First-principles data

When the N_{O} defect (site 4 of 4) in Re3MoO12 in P4/mmm (1 out of 24) is calculated with PBEsol (remark: doubtful), the density of states within about 0.4 eV of the Fermi level is 0.196 states/eV per atom.

We ran PBE on the FePd (11-20) surface in R-3m (thickness t = 5.4 Å) and found that its net moment is 1.66 μB per atom.

We ran PBE on the (11-20) surface of IrPtAl3 in P3m1 (4.2 Å film) and found that its surface energy is 1.56 J/m².

We ran GFN1-xTB (tight binding) on ZrTi3O8 in P1 (remark: doubtful: it relaxed to a cell whose proportions differ from the given one's by over 8%) and found that its volume is 11.3 Å³ per atom.

We ran PBE on the GeSe2 (1 1 0) surface in I-42d (thickness t = 10.7 Å) and found that its calculated band gap is 1.41 eV. As measured, bulk GeSe2 (amorphous) has an optical gap of 2.2 eV (optical absorption).

We ran PBE on the Sc2AlN3 (0 0 1) surface in C2/m (thickness t = 11.8 Å) and found that its electron affinity is 2.79 eV.

When the Se_{Cl} defect in matlockite-type BaFCl (1 out of 8) is calculated with PBEsol, the calculated widest gap near the Fermi level is 3.717 eV and the calculated gap between filled and empty levels is 0.218 eV.

We ran LDA on a slab model of the (100) surface of CaSi (about 11 Å thick, with strontium in place of the outermost calcium) and found that its density of states within about 0.2 eV of the Fermi level is 0.530 states/eV per atom.

We ran PET-OMat-S (machine-learned potential) on the (010) surface of NiSb2 in Pnnm (15.7 Å film) and found that its surface energy is 0.72 J/m².

We ran PBE on the (110) surface of CuAsN2 in I-42d (9.6 Å film) and found that its work function is 5.11 eV.

When NiClI in R3m is calculated with optB88-vdW, the net moment is 0.67 μB per atom.

We ran LDA on an ultrathin sheet of MoSSe in P6_3mc (1-layer) and found that its calculated band gap is 1.68 eV. Experiment gives MoSSe (P3m1) an optical gap of 1.78 eV (film, 1 layer, 0 K, photoluminescence of the neutral exciton).

We ran PBE+D3(BJ) on an ultrathin sheet of HgSbS3 in P-1 (2-layer) and found that its electron affinity is 5.08 eV.

When a (100) film of Fe2Co4Ni (about 10 Å thick (on the ordered crystal's own axes), with Ir for the outermost Co) is calculated with r2SCAN, the work function is 5.21 eV.

When Sr2VReO6 in Fm-3m is calculated with PBEsol, the density of states within about 0.4 eV of the Fermi level is 0.397 states/eV per atom, the spin polarisation near the Fermi level is -6.11 % and the largest spin moment on one atom is 0.324 μB.

We ran r2SCAN+rVV10 on RhAsSe3 in C2/m and found that its density of states within about 0.4 eV of the Fermi level is 0.146 states/eV per atom.